Calculated properties

We ran PBEsol on Pd₃Rb₂Se₄ (Fddd) and found that its average volume per atom is 26.3 Å3/atom. We ran PBE on K2ZrMoO6 (P4/mmm) (at 4 GPa) and found that its density of electronic states g(E) within roughly 0.2 eV on either side of the Fermi level is 0.114 states/eV per atom. We ran HSE06@PBE on cinnabar-type HgSe (P3₁21) ((101̄0)-plane biaxial strain: +3%) and found that its computed VBM–CBM gap is 1.13 eV. In the lab, unstrained HgSe (F-43m) shows a band gap of 0.0 eV (zero-gap material). When O₁₀Ta₃V (Pm) is calculated with PBEsol, the computed minimum direct band gap is 1.638 eV. When In2GaP3 (I-4m2) (-3% biaxial strain in the (110) plane) is calculated with PBEsol, the directionally averaged hole effective mass (harmonic mean) is 0.150 m_e, the E(ε) − E(0) is 14.67 meV/atom and the mean in-plane stress (negative in compression) is -3.396 GPa. We ran PBEsol on Al₂CoRu (Fm3̄m) and found that its computed VBM–CBM gap is 0.00 eV. When ordered Mo₀.₅W₀.₅Co₂ (P6̄m2) is calculated with PET-OMat-S (machine-learned potential), the wavenumber of the lowest-lying optical phonon at the Brillouin zone centre (negative if imaginary) is -36.39 cm-1. We ran GFN1-xTB (tight binding) on ordered Sn₀.₅Ge₀.₅ (P6₃mc) (at a pressure of 1.5 GPa) and found that its average volume per atom is 27.7 Å3/atom. We ran PBE on ordered CdS₀.₇₅Se₀.₂₅ (P3m1) ((0001)-plane biaxial strain: -1%) and found that its directionally averaged hole effective mass (harmonic mean) is 0.314 m_e, its E(ε) − E(0) is 1.781 meV/atom and its mean in-plane stress (negative in compression) is -0.879 GPa. When schuetteite (Hg₃O₆S) (P3₁21) ((0001) plane strained biaxially by +2.4%, remaining dimensions unchanged) is calculated with rev-vdW-DF2, the E(ε) − E(0) is 9.855 meV/atom and the mean in-plane stress (negative in compression) is 4.608 GPa. We ran PBE on IrMn₃N (Pm3̄m) ((001) plane strained biaxially by +1%, remaining dimensions unchanged) (remark: doubtful) and found that its density of electronic states g(E) within roughly 0.2 eV on either side of the Fermi level is 1.362 states/eV per atom, its E(ε) − E(0) is 5.734 meV/atom and its mean in-plane stress (negative in compression) is 7.271 GPa. When ordered Mg₀.₅Zn₀.₅O (P4̄m2) is calculated with GW (G0W0@PBE), the computed VBM–CBM gap is 3.76 eV. Experiment gives Mg0.5Zn0.5O (alloy, P63mc) a band gap of 4.5 eV (film).